DFT results

SrRu2SiBi2 (R-3m, No. 166) by r2SCAN meta-GGA -> net magnetic moment μ 0.00 μB per atom
NiPdAu3 (Cm), double counting: fixed, bands: r2scan, kelvin: 600 by r²SCAN+DMFT at 600 K with a fixed double counting, paramagnetic -> DMFT bandgap E_g in the PM phase 0.0 eV, largest screened local moment along one axis from paramagnetic DMFT 0.40 μ_B, largest equal-time local moment along one axis in DMFT 0.99 μ_B
Cd2Sc2O5 (Pmn21, No. 31) by r2SCAN meta-GGA -> volume 13.0 Å^3/atom
CaReO3 (Pnma) by HSE06 hybrid DFT -> volume 11.7 Å^3/atom
Ni2SiO4 (P63mc, No. 186) by r²SCAN+U -> volume 9.7 Å^3/atom [lab value: Ni2SiO4 (Pnma): volume 10.11 Å³/atom (diffraction)]
Pt3P7 (P21/c, No. 14) by r²SCAN+rVV10 -> net magnetic moment μ 0.00 μB per atom
Hf2SnO2 (I4/mmm), (105) surface by r2SCAN meta-GGA -> workfunction 4.24 eV
AlPO4 (Imma, No. 74) by r2SCAN meta-GGA -> D_calc 3.75 g/cm³, decomposition energy (negative if stable) 225 meV/atom, cohesive energy (E_coh) 5.69 eV atom⁻¹ [lab value: AlPO4 (berlinite, P3121): density 2.57 g/cm³]
TiV (Pm-3m, No. 221) by r2SCAN meta-GGA -> net magnetic moment μ 0.00 μB per atom
Be3SiB2 (Pnma, No. 62) by r2SCAN meta-GGA -> net magnetic moment μ 0.00 μB per atom
Rb5K4Pt2C4I5 (C2/m) by r²SCAN+rVV10 -> calculated band gap E_g 1.14 eV
CuC5 (R-3m) by r²SCAN+rVV10 -> net magnetic moment μ 0.00 μB per atom
AuAs2P (I-42d, No. 122), (114) slab by r²SCAN+rVV10 -> surface formation energy 0.46 J m⁻²
Ca2Si3S (R-3m), element: S by r2SCAN meta-GGA -> main component V_zz of the sulfur EFG tensor 1.55 10²¹ V/m², η_Q(S) 0.00, quadrupole coupling of ³³S 2.61 MHz, quadrupole resonance frequency of ³³S 1.30 MHz
In2GeS (I-42d, No. 122), (211) slab by r²SCAN+rVV10 -> surface formation energy 0.67 J m⁻²
Cr2GeO5 (I41/amd, No. 141) by r²SCAN+U -> volume 11.5 Å^3/atom